DFT results

formula & symmetry & system & theory & remark & atomic volume [Å^3/atom] & expt. \\
\hline
Ca4GeTe5 & I4/mmm & - & PBEsol & - & 30 & - \\
trigonal PbGe$_4$C & P3m1 & - & PBEsol & - & 20 & - \\
tetragonal Pt$_2$HfMgSr & I$\bar{4}$m2 & - & MACE-MPA-0 (machine-learned potential) & - & 23 & - \\
rhombohedral GePb$_3$C$_3$Sn & R3m & - & LDA & - & 20 & - \\
monoclinic calcium diantimonide (CaSb$_2$) & P2$_1$/m & - & HISS & doubtful: it relaxed to a cell whose proportions differ from the given one's by over 8% & 30 & - \\
cubic SrBa$_2$SO$_6$ & Fm$\bar{3}$m & - & LDA & - & 13 & - \\
NiAs-type niobium monosulfide & P6$_3$/mmc & -1% axial strain in the [1$\bar{1}$00] direction & HSE06 & - & 15 & unstrained NbS (P63/mmc): volume 15.42 Å³/atom (diffraction) \\
MnCo2Al & Fm-3m & -1.2% biaxial strain in the (111) plane & AM05 & - & 11 & - \\
WPt3Cu2 & P4/mmm & - & EAM (force field) & doubtful: it relaxed to a cell whose proportions differ from the given one's by over 8% & 14 & - \\
Cu2ZrSeS2 & Cm & - & r²SCAN & - & 20 & - \\
cubic Sn$_7$InPt$_4$ & P$\bar{4}$3m & - & r²SCAN & - & 22 & - \\
tetragonal HgNa$_2$SiSe$_4$ & I$\bar{4}$2m & - & PBEsol+D3(BJ) & - & 27 & - \\
tetragonal PdPtAgTa & I$\bar{4}$m2 & - & HSE06 & - & 16 & - \\
rhombohedral In$_2$ScYN$_4$ & R3m & -1% axial strain in the [0001] direction & PBEsol & - & 13 & - \\
rutile tin dioxide & P4$_2$/mnm & - & r²SCAN+rVV10 & - & 12 & volume 11.92 Å³/atom (diffraction) \\
SrCaO4 & C2 & -1.5% biaxial strain in the (001) plane & HSE06 & - & 14 & - \\
Y2In2Se3S3 & P1 & - & r²SCAN & - & 26 & - \\
fluorite-type radium fluoride & - & - & PET-MAD-S 1.6+D3(BJ) (machine-learned potential) & - & 22 & volume 21.52 Å³/atom (diffraction) \\
MgYIr2Ga2 & P-3m1 & - & revTPSS & - & 17 & - \\
monoclinic GaLuSe$_2$ & Pm & - & r²SCAN & - & 21 & - \\
FrCuS & Cmcm & - & rMS-RPBEl & - & 38 & - \\
tetragonal MgCaBa & I4mm & (110)-plane biaxial strain: +1% & LDA & - & 38 & - \\
Y2AgAuTe & P-6m2 & at 6 GPa & r²SCAN & - & 25 & - \\
cubic AlY$_3$N & Pm$\bar{3}$m & - & TM & - & 21 & - \\